Calculated properties

DFT (LDA) gives LuAl3 (Pm-3m) (on the lattice of ScAl3) a calculated energy band gap of 0.0 eV. As measured, unstrained LuAl3 (Pm-3m) has a band gap of 0 eV (a metal, no gap).